| Formula | Space group | Case | Method | Remark | Result | measured |
|---|---|---|---|---|---|---|
| Mg3PBr3 | Pm | - | PBEsol | - | G_H 7.68 GPa; E_VRH 20.01 GPa; Poisson's ratio (Voigt–Reuss–Hill average) 0.302; speed of sound (longitudinal, polycrystalline) 3.130 km/s; S-wave velocity of the polycrystalline material 1.666 km/s | - |
| Ca4PBiBrCl | P2/m | - | PBEsol | - | m_h* (harmonic average over directions) 0.347 m0; G_H 16.00 GPa; E_VRH 40.99 GPa; maximum zone-centre phonon frequency ω_max of the modelled cell 254.8 cm⁻¹; Poisson's ratio (Voigt–Reuss–Hill average) 0.281; speed of sound (longitudinal, polycrystalline) 3.729 km/s | - |
| K3TeO4Cl | P-43m | - | r²SCAN | without LO-TO splitting | ω_max(Γ) 785 cm⁻¹ | - |
| YAuSn intermetallic | P63mc | - | PBEsol | without LO-TO splitting | ω_max(Γ) 184 cm⁻¹ | - |
| magnesium zinc selenide MgZn5Se6 | Pmm2 | - | PET-OMAD-S+D3(BJ) (machine-learned potential) | - | G_H 24.62 GPa; E_VRH 65.48 GPa; Poisson's ratio (Voigt–Reuss–Hill average) 0.330; speed of sound (longitudinal, polycrystalline) 4.346 km/s; S-wave velocity of the polycrystalline material 2.190 km/s; Debye characteristic temperature from elastic data 260.0 K | - |
| Cu3AsTe2Se2 | C2 | +2% [001] uniaxial strain | r²SCAN+SOC | - | average DOS within approximately ±0.2 eV of the Fermi level 0.285 states/eV per atom | - |
| VNi3Se4 | P-43m | - | WC | - | theoretical band gap 0.00 eV | - |
| ordered ZnS0.2Te0.8 | I-4 | - | Stillinger-Weber (force field) | - | C44 30.31 GPa; Poisson's ratio (Voigt–Reuss–Hill average) 0.330; speed of sound (longitudinal, polycrystalline) 4.397 km/s; S-wave velocity of the polycrystalline material 2.213 km/s; Debye characteristic temperature from elastic data 247.8 K | - |
| Zn6MgS6Se | R3m | - | r²SCAN+rVV10 | - | m_h* (harmonic average over directions) 0.447 m0 | - |
| LaZnHfAs3 | P21/m | - | TM | - | average DOS within approximately ±0.4 eV of the Fermi level 0.141 states/eV per atom | - |
| SnSeS4 | P2/m | - | BEEF-vdW | - | formation energy -0.07 eV/atom | - |
| Sc2Se2Te | Immm | - | PBEsol | - | lowest optical phonon frequency at Γ (imaginary shown as negative) 48.39 cm⁻¹ | - |
| calcium lanthanum cadmium silicide CaLa3Cd4Si4 | C2/m | - | PBEsol | - | average DOS within approximately ±0.4 eV of the Fermi level 0.566 states/eV per atom; G_H 36.49 GPa; E_VRH 92.02 GPa; maximum zone-centre phonon frequency ω_max of the modelled cell 315.9 cm⁻¹; Poisson's ratio (Voigt–Reuss–Hill average) 0.261; speed of sound (longitudinal, polycrystalline) 4.361 km/s | - |
| EuAs2O4I | P4/mmm | - | HSE06 | - | average volume per atom 15.6 Å³ per atom | - |
| cristobalite-type aluminium orthophosphate | I-4 | (001) in-plane biaxial strain of -3% | r²SCAN | - | average volume per atom 14.7 Å³ per atom | unstrained AlPO4 (P3221): volume 12.88 Å³/atom (298 K, diffraction) |
| Al2Sn2Se3S | Fmm2 | -3% uniaxial strain along [010] | OFR2 | - | average DOS within approximately ±0.2 eV of the Fermi level 0.241 states/eV per atom; elastic strain energy 2.228 meV atom⁻¹; axial stress under uniaxial loading (tensile positive) -1.052 GPa | - |